{"compound": "KO2Cl", "space_group": "#63", "system": "Te_{Cl}, 1 in every 8 substituted", "method": "SevenNet-0+D3(BJ) (machine-learned potential)", "ΔE_sub [eV]": -1.61}
{"compound": "Ga2In4Te3Se3", "space_group": "#8", "method": "HSE06+D3", "calculated minimum vertical band gap [eV]": 0.971}
{"compound": "V-W-Mo compound V2W5Mo5", "space_group": "#12", "system": "neutral v_{V}, 36-atom host supercell, chemical potentials taken from the elemental phases", "method": "HSE06", "remark": "doubtful: it includes the strain energy of another functional's geometry", "E_form [eV]": 4.73}
{"compound": "barium platinum silicide Ba2Pt5Si", "space_group": "#107", "system": "In_{Si}, 1 in every 4 substituted", "method": "r2SCAN", "density of electronic states g(E) within roughly 0.4 eV on either side of the Fermi level [states/eV per atom]": 0.356}
{"compound": "HfRuSb", "space_group": "F-43m", "system": "neutral Hf vacancy, 24-atom cell", "method": "SOGGA", "density of electronic states g(E) within roughly 0.4 eV on either side of the Fermi level [states/eV per atom]": 0.819}
{"compound": "Hf-Pt-Ni compound HfPtNi4", "space_group": "#216", "system": "Co_{Pt}, 1 in every 4 substituted", "method": "HSE06", "spin polarisation near the Fermi level [%]": -11.26, "M_tot per cell [Bohr magnetons]": 8.886, "maximum spin magnetic moment on a single atom [Bohr magnetons]": 1.907}
{"compound": "calcium magnesium germanide CaMgGe", "space_group": "#62", "system": "(001) surface, slab thickness = 4.1 Å", "method": "r2SCAN+rVV10", "calculated minimum vertical band gap [eV]": 0.449}
{"compound": "CaIr2Sn2", "space_group": "P4/nmm", "method": "r2SCAN", "lattice parameter a [angstrom]": 4.400, "unit-cell edge length c [angstrom]": 11.06, "volumetric mass density [g/cc]": 10.26, "mean nearest-neighbour (NN) spacing [angstrom]": 2.766, "shortest interatomic distance [angstrom]": 2.608}
{"compound": "Nb-Cu compound Nb4Cu3", "space_group": "#65", "system": "Ta_{Nb} (15-fold site), 1 in every 16 substituted", "method": "HSE06", "density of electronic states g(E) within roughly 0.4 eV on either side of the Fermi level [states/eV per atom]": 0.685}
{"compound": "Ba-Ir-Zn compound Ba2IrZn6", "space_group": "#164", "method": "r2SCAN", "density of electronic states g(E) within roughly 0.4 eV on either side of the Fermi level [states/eV per atom]": 0.511}
{"compound": "vanadium dioxide (VO2)", "space_group": "#12", "method": "r2SCAN", "atomic volume [Å3/atom]": 10.2, "experiment": "VO2 (P21/c): volume = 9.79 Å³/atom (diffraction)"}
{"compound": "platinum silicide Pt8Si", "space_group": "#139", "method": "r2SCAN", "density of electronic states g(E) within roughly 0.4 eV on either side of the Fermi level [states/eV per atom]": 0.852}